Computed values

r²SCAN+rVV10 run on modified-fluorite ruthenium oxide finished: formation energy per atom = -1.18 eV per atom; vs expt.: RuO2 (P42/mnm): formation enthalpy = -305.1 kJ/mol (298 K, Kubaschewski thermochemical tables)
revPBE run on hexagonal Pd2Ge in P-62m, #189 finished: formation energy per atom = -0.52 eV per atom